DFT results

PBEsol run on zinc-blende ZnS (F-43m), -0.75% uniaxial strain parallel to [111] finished: compression modulus = 81 GPa; vs measured: unstrained ZnS (F-43m): bulk modulus 77.1 GPa
PET-OMat-S (machine-learned potential) run on zinc-blende SiGe finished: mean atomic volume = 22 Å³/atom